| compound | space group | case | observed | method | remark | result |
|---|---|---|---|---|---|---|
| Zn2STe | P3m1 | - | - | DFT (PBEsol) | - | a-axis lattice constant 4.040 Å; c-axis length 26.52 Å |
| Ga5P3As2 | Imm2 | - | - | HSE06 hybrid DFT | - | a-axis lattice constant 3.927 Å; unit cell dimension b 19.63 Å; c-axis length 5.545 Å; ρ 4.595 g cm⁻³; mean nearest-neighbour distance 2.382 Å; minimum nearest-neighbour distance 2.365 Å |
| Ag3CuF8 | R-3m | Cu-site Au (AuCu), site fraction 1/4 | - | r2SCAN meta-GGA | - | a-axis lattice constant 7.470 Å; c-axis length 9.639 Å; average of the 6 shortest interatomic distances from the doping site 2.068 Å; relative change in mean atomic volume 2.357 % |
| Cr2Rh | Fd-3m | Cr-site Mn (MnCr), site fraction 1/16 | - | r2SCAN meta-GGA | - | a-axis lattice constant 6.620 Å; average of the 6 shortest interatomic distances from the doping site 2.332 Å; relative change in mean atomic volume -0.290 % |
| Co2HfSi2 | I4/mmm | In substituting for Si, 1 in 10 | - | r2SCAN meta-GGA | - | a-axis lattice constant 3.737 Å; c-axis length 9.677 Å; average of the 5 shortest interatomic distances from the doping site 2.439 Å; relative change in mean atomic volume 3.413 % |
| DyTl | Pm-3m | - | a = 3.743 Å (diffraction) | DFT (PBEsol) | - | a-axis lattice constant 3.772 Å; ρ 11.35 g cm⁻³; mean nearest-neighbour distance 3.267 Å; minimum nearest-neighbour distance 3.267 Å |
| CdHgZn5Te7 | R3m | - | - | r2SCAN meta-GGA | - | a-axis lattice constant 4.407 Å; c-axis length 76.01 Å |
| Y3GeTe2 | C2/m | Y-site Hf (HfY) (site 2 of 2), site fraction 1/18 | - | r2SCAN meta-GGA | - | a-axis lattice constant 7.401 Å; unit cell dimension b 12.82 Å; c-axis length 7.498 Å; average of the 6 shortest interatomic distances from the doping site 2.967 Å; relative change in mean atomic volume -1.055 % |
| Fe15Co | Pm-3m | - | - | r2SCAN meta-GGA | - | a-axis lattice constant 5.725 Å |
| MgY3Ag4 | P4/mmm | Y-site Sc (ScY) (site 3 of 3), site fraction 1/12 | - | r2SCAN meta-GGA | - | a-axis lattice constant 4.999 Å; c-axis length 7.149 Å; average of the 8 shortest interatomic distances from the doping site 2.989 Å; relative change in mean atomic volume -1.012 % |
| RaB2SnO6 | R-3 | N substituting for O, 1 in 18 | - | HSE06 hybrid DFT | - | a-axis lattice constant 5.078 Å; c-axis length 18.09 Å; average distance from the impurity site to its closest neighbour 1.432 Å; relative change in mean atomic volume 0.814 % |
| SrInN | P4/nmm | - | - | r2SCAN meta-GGA | - | a-axis lattice constant 3.884 Å; c-axis length 8.291 Å; ρ 5.745 g cm⁻³; mean nearest-neighbour distance 2.231 Å; minimum nearest-neighbour distance 2.070 Å |
| HfIrCoIn | F-43m | Rh substituting for Co, 1 in 8 | - | DFT (PBEsol) | - | a-axis lattice constant 6.346 Å; average of the 8 shortest interatomic distances from the doping site 2.777 Å; relative change in mean atomic volume 0.637 % |
| InAl5P2Sb4 | P1 | Cd substituting for In, 1 in 4 | - | r2SCAN meta-GGA | - | a-axis lattice constant 4.198 Å; unit cell dimension b 8.526 Å; c-axis length 9.551 Å; average of the 4 shortest interatomic distances from the doping site 2.696 Å; relative change in mean atomic volume -0.347 % |
| FeGe5N6O3 | P1 | middle pair | - | HSE06 hybrid DFT | - | a-axis lattice constant 7.631 Å; unit cell dimension b 7.586 Å; c-axis length 7.803 Å; minimum distance between the two iron atoms 4.466 Å |
| Y2Rh3PdGa4 | C222 | - | - | DFT (PBEsol) | - | a-axis lattice constant 5.822 Å; unit cell dimension b 5.846 Å; c-axis length 10.28 Å |
| rubidium hexaiodopalladate (Rb2PdI6) | Fm-3m | - | a = 11.185 Å (experimental value quoted from Schüpp et al.) | r2SCAN meta-GGA | - | a-axis lattice constant 11.33 Å; ρ 4.750 g cm⁻³; mean nearest-neighbour distance 2.995 Å; minimum nearest-neighbour distance 2.706 Å |
| potassium lithium sulfate (KLiSO4) | P31c | Li-site Na (NaLi), site fraction 1/6 | - | HSE06 hybrid DFT | - | a-axis lattice constant 5.226 Å; c-axis length 8.752 Å; average of the 4 shortest interatomic distances from the doping site 2.189 Å; relative change in mean atomic volume 3.039 % |
| Li2CeN2 | P-3m1 | N-site C (CN), site fraction 1/12 | - | DFT (PBEsol) | - | a-axis lattice constant 3.567 Å; c-axis length 5.418 Å; average of the 7 shortest interatomic distances from the doping site 2.334 Å; relative change in mean atomic volume 0.924 % |
| ZrTaC2 | R-3m | Ti substituting for Zr, 1 in 8 | - | r2SCAN meta-GGA | - | a-axis lattice constant 3.222 Å; c-axis length 31.64 Å; average of the 6 shortest interatomic distances from the doping site 2.267 Å; relative change in mean atomic volume -1.304 % |
| Ta3W | R-3m | - | - | r2SCAN meta-GGA | - | a-axis lattice constant 9.215 Å; c-axis length 2.836 Å |
| Ni2Mo3O8 | P6_3mc | Ni-site Au (AuNi) (6-fold site), site fraction 1/4 | - | r2SCAN meta-GGA | doubtful: the cells may differ in a second way, such as a distortion that only some of them made, so their differences needn't come from the stated change | a-axis lattice constant 5.723 Å; c-axis length 10.57 Å; average of the 6 shortest interatomic distances from the doping site 2.379 Å; relative change in mean atomic volume 6.562 % |
| scheelite-type calcium tungsten oxide | - | Ca-site Ba (BaCa), dopant: Ba, 12.5% | - | HSE06 hybrid DFT | - | a-axis lattice constant 5.315 Å; c-axis length 11.58 Å; average of the 8 shortest interatomic distances from the doping site 2.655 Å; relative change in mean atomic volume 3.588 % |
| Y3ScO6 | R-3 | Y-site Bi (BiY), site fraction 1/12 | - | HSE06 hybrid DFT | - | a-axis lattice constant 9.452 Å; c-axis length 10.97 Å; average of the 6 shortest interatomic distances from the doping site 2.363 Å; relative change in mean atomic volume 0.888 % |